As measured, unstrained InP (zinc blende (B3), F-43m) has a highest zone-centre phonon of 306.9 cm⁻¹ (confocal micro-Raman). At the GGA-PBEsol level, InP (indium(III) phosphide) ([110]–[001] shear strain: +3.6%) (remark: without LO-TO splitting) shows a highest optical phonon frequency at Γ of 299 cm-1.